Calculated properties

Compound	Symmetry	Case	Theory	Remark	Calculated band gap [eV]	expt.
RuN3O3Br	P63mc	-	optB86b-vdW+U	-	1.09	-
WRu4NiAl2	R-3m	under biaxial strain of +1.2% in the (10-10) plane	HSE06	-	0.00	-
C14H6Mn2O6	P-1	under 6 GPa pressure	r2SCAN+D3(BJ)	-	2.75	-
YGaI2Cl2	P-1	+2% biaxial strain in the (001) plane	PBEsol	-	1.71	-
CoPdAu2In	P3m1	-2% [0001] uniaxial strain	r²SCAN	-	0.00	-
Cs2NiTeO6	P-3m1	at 8 GPa	GW (G₀W₀@r2SCAN)	-	3.89	-
Sn4GeSi3	P3m1	under 1 GPa pressure	HSE06	-	0.00	-
NiPd4In	Cmmm	under 3 GPa pressure	HSE06	-	0.00	-
Ca3Au2Zn2Sb4	P-3m1	+2.4% biaxial strain in (0001), no Poisson relaxation	r²SCAN	-	0.00	-
MnTe	P63/mmc	-	HSE06	not the ground state	0.00	band gap 1.3 eV (roughly, an indirect gap, at liquid-helium temperature, on a bulk sample)
Ti3Mo	Imma	-	r²SCAN	-	0.00	-
Ga2B4N5P	P3m1	in the Al2B4N5P lattice	rVV10	-	0.00	-
Ni5GeAs	P4/mmm	-	OFR2	-	0.00	-
Hg3Cd5S7Se	P3m1	in the Hg3Zn5S7Se lattice	MS2	-	0.52	-
lithium niobate-type ZnGeO3	-	-	PBEsol	-	1.59	-
Cu2Al2SSe3	P1	-	PBEsol	-	1.10	-
Sb2S3	R-3c	under 1 GPa pressure	HSE06	-	1.62	Sb2S3 (orthorhombic stibnite, Pnma) at ambient pressure: band gap 1.7 eV (single crystal, optical absorption)
C10H8	P21/c	-	HSE06+D3(BJ)	-	3.89	band gap 5.5 eV (upper end of the quoted range of measured gaps)
Ca2FeO3Cl	P4/nmm	-	optB88-vdW	-	0.00	band gap 2.19 eV (ellipsometry)
C7H9N	C2/c	at 1.5 GPa	MS0	-	3.88	-
Hf3GeC2	P63/mmc	-	PBEsol	-	0.00	-
C6Br3F3	C2/c	-	rev-vdW-DF2	-	2.66	-
Al2S3	I41md	-	DD-r2SCANH	-	5.13	Al2S3 (α, P61): band gap 4.1 eV (300 K)
Na2MnSnSe4	I-4	-1.2% [001] uniaxial strain	HSE06	-	2.15	-